Simulation summary

Formula & Space group & Case & Theory & Remark & Result & expt. \\
\hline
TiS₂ (titanium(IV) sulfide) & - & freestanding sheet, in the TiSe₂ lattice & WC & - & lowest zone-centre optic mode frequency (negative when imaginary) 42.59 cm-1 & - \\
CsCl-type LiHg & Pm-3m & uniaxial [110] strain of +1.5% & PET-OMat-S (machine-learned potential) & - & lowest zone-centre optic mode frequency (negative when imaginary) 229.7 cm-1 & - \\
trigonal RbLiS₂ & P3m1 & - & GGA-PBE & - & mass density 2.357 g/cc; mean nearest-neighbor separation 2.618 angstrom; lattice constant a 4.668 angstrom; c lattice constant 23.38 angstrom; average of the 6 shortest interatomic distances from the Rb site 3.261 angstrom & - \\
orthorhombic BaNiF₄ (barium nickel fluoride) & Cmc2₁ & uniaxial [100] strain of +0.75% & PET-OMat-S (machine-learned potential) & - & cell volume per atom 15.3 Å³/atom & unstrained BaNiF4 (Cmc21): volume 14.59 Å³/atom (296 K, diffraction) \\
BaGdSi4 & Immm & +2% biaxial strain in the (010) plane, other dimensions held & GGA-PBEsol & - & mean nearest-neighbor separation 2.674 angstrom; shortest Gd–X distance (X in the first shell) 3.160 angstrom; maximum first-shell bond length around gadolinium 3.160 angstrom & - \\
Ni3Zn2Ga & P4/mmm & - & MACE-MPA-0 (machine-learned potential) & - & cell volume per atom 12.2 Å³/atom & - \\
monoclinic Sn₃GeO₈ & C2/m & uniaxial [100] strain of -4.5% & MACE-MPA-0 (machine-learned potential) & - & energy relative to the unstrained structure 10.13 meV per atom; uniaxial stress (tension positive) -5.909 GPa & - \\
rhombohedral AlCu & R-3m & biaxially strained by -3% in the (0001) plane & EAM (force field) & - & cell volume per atom 12.5 Å³/atom & unstrained AlCu (C2/m): volume 14.03 Å³/atom (diffraction) \\
hexagonal Cu₆CTe & P-6m2 & - & PET-OMat-S (machine-learned potential) & without LO-TO splitting & highest phonon wavenumber at q = 0 (without LO–TO splitting) 733 cm-1 & - \\
orthorhombic HAlS₂ & Pnma & - & GGA-PBEsol & doubtful & mass density 2.379 g/cc; mean nearest-neighbor separation 1.819 angstrom; lattice constant a 13.20 angstrom; lattice constant b 3.439 angstrom; c lattice constant 5.664 angstrom; average distance from the S site to its first coordination shell 1.789 angstrom & - \\
rhombohedral Co₄GeSi₃ & R3 & under an applied pressure of 3 GPa & GGA-PBE & - & cell volume per atom 11.1 Å³/atom & - \\
tetragonal Cs₂RbF₃ & I4/mmm & biaxially strained by -1.2% in the (110) plane & GGA-PBE & - & static εr 10.5 & - \\
WS₂ (tungsten disulphide) & - & freestanding sheet & GGA-PBEsol & - & lowest zone-centre optic mode frequency (negative when imaginary) 295.3 cm-1 & - \\
monoclinic Ga₃AlN₂AsP & Cm & biaxially strained by -1.5% in the (010) plane & LDA & - & lattice constant a 6.944 angstrom; lattice constant b 7.093 angstrom; c lattice constant 4.886 angstrom; mass density 5.106 g/cc; mean nearest-neighbor separation 2.060 angstrom; shortest N–X distance (X in the first shell) 1.943 angstrom & - \\
trigonal ScInGa₂O₆ & P3m1 & under an applied pressure of 4 GPa & GGA-PBEsol & - & lattice constant a 3.294 angstrom; c lattice constant 12.05 angstrom; mass density 5.796 g/cc; mean nearest-neighbor separation 2.000 angstrom; shortest In–X distance (X in the first shell) 2.175 angstrom; maximum first-shell bond length around indium 2.184 angstrom & - \\
rhombohedral CdZnS₂ & R3m & - & optB88-vdW & - & calculated lowest direct band-gap energy E_dir 1.299 eV & - \\